Crystal; Symmetry; System; Method; Remark; Theoretical band-gap energy [eV]; experiment
rhombohedral Al; R-3m, rhombohedral; -; hybrid DFT (HSE06); -; 0.00; Al (Fm-3m): band gap = 0 eV (a metal, no gap)
cubic RhAgCs2F6; Fm-3m, cubic; in the Cs2KRhF6 lattice; PBEsol+DMFT; -; 2.22; -
tetragonal ZnCo2Y3; P4/mmm, tetragonal; -; HISS; -; 0.00; -
tetragonal AgLaOSe; P4/nmm, tetragonal; +1% strain applied along the [001] axis; DD-RSH-CAM+SOC; -; 2.46; -
Mg2NiO3; Immm; -0.5% uniaxial strain along [100]; hybrid DFT (HSE06); -; 5.27; -
rhombohedral KAcSe2; R-3m, rhombohedral; -1% (0001) biaxial strain; RS-DDH; -; 3.80; -
orthorhombic AlYO3; -; external pressure of 6 GPa; hybrid DFT (HSE06); -; 7.42; -
hexagonal SnNi6Hf; P-6m2, hexagonal; -; rev-vdW-DF2; -; 0.00; -
rhombohedral Al3GaInSb5; R3m, rhombohedral; -; hybrid DFT (HSE06); -; 0.80; -
trigonal MoMgTeO6; P312, trigonal; in the MgMnTeO6 lattice; HSEsol; -; 1.13; -
tetragonal SrGeSSe; P4/mmm, tetragonal; -; DFT (PBEsol); -; 0.55; -
tetragonal SnSSe; I4_1md, tetragonal; +1.5% strain along [110], no Poisson relaxation; WC; -; 0.64; SnSSe (alloy, P-3m1): band gap = 1.59 eV (nanostructure, diffuse reflectance)
alpha-quartz SiO2; -; -; M06; -; 8.32; band gap = 8.9 eV (hexagonal, direct)
rhombohedral Co4As3PSeS3; R3, rhombohedral; -; PBE0-1/3; -; 3.07; -
tetragonal Ga3La2Sr; P4/mmm, tetragonal; -; hybrid DFT (HSE06); -; 0.00; -
ScAgCuCd; F-43m; -; hybrid DFT (HSE06); -; 0.00; -
tetragonal Ga5As4Sb; I-4m2, tetragonal; -; DFT (PBEsol); doubtful: the gap is so narrow that the bands may be crossed or inverted; 0.11; -
rhombohedral SrLi4As2; R-3m, rhombohedral; in the Li4SrP2 lattice; DFT (r2SCAN); -; 1.15; -
orthorhombic CuAg2Pt; Cmmm, orthorhombic; in the PtPd2Cu lattice; hybrid DFT (HSE06); -; 0.00; -
trigonal PbCdSeTe; P3m1, trigonal; external pressure of 1.5 GPa; r²SCAN+D3(BJ); doubtful: the gap is so narrow that the bands may be crossed or inverted; 0.11; -
rhombohedral PdRbCsH2; R3m, rhombohedral; -; hybrid DFT (HSE06); -; 2.64; -
rhombohedral YCsSe2; R3m, rhombohedral; -; DSH; -; 3.43; -
cubic TlLi3; Fm-3m, cubic; -0.5% (111) biaxial strain; hybrid DFT (HSE06); -; 0.00; -
trigonal Zn6Se5Te; P3m1, trigonal; -; hybrid DFT (HSE06); -; 1.48; -
rhombohedral YNaS2; R-3m, rhombohedral; -; GW (G₀W₀@r²SCAN); -; 3.85; YNaS2 (R-3m): band gap = 4.01 eV (doped, band edge in photoluminescence excitation)
trigonal ZnLiRbTe2; P3m1, trigonal; -; hybrid DFT (HSE06); -; 1.62; -
monoclinic Y2MgF8; C2/m, monoclinic; -; DFT (LDA); -; 7.15; -
rhombohedral Hg6MgSe5Te2; R3m, rhombohedral; -1.6% (0001) biaxial strain; hybrid DFT (HSE06); -; 0.00; -
monoclinic Er2Ba2O5; C2/m, monoclinic; +2.25% (010) biaxial strain; mBEEF; -; 2.22; -
orthorhombic Al2In2N3As; Cmm2, orthorhombic; external pressure of 1.5 GPa; hybrid DFT (HSE06); -; 0.00; -
orthorhombic NbZr2; Cmcm, orthorhombic; -; hybrid DFT (HSE06); -; 0.00; -
monoclinic SiGeO4; Cm, monoclinic; -; HISS; -; 7.80; -